When 14H-silicon carbide (P3m1) (under biaxial strain of +3% in the (0001) plane) is calculated with PET-OMat-S (machine-learned potential), the average volume per atom is 11.1 Å³/atom. When unstrained SiC (P3m1) is measured, the volume is 10.35 Å³/atom (diffraction).